Simulation summary

With r2SCAN meta-GGA, we obtain for SrCaCdP2 (Cmc21) an average volume per atom of 25.0 A^3/atom.
With r2SCAN meta-GGA, we obtain for HoGa$_{2}$ (P6/mmm, hexagonal) an average volume per atom of 20.4 A^3/atom. Measurements on HoGa2 (P6/mmm) find a volume of 20.51 Å³/atom (diffraction).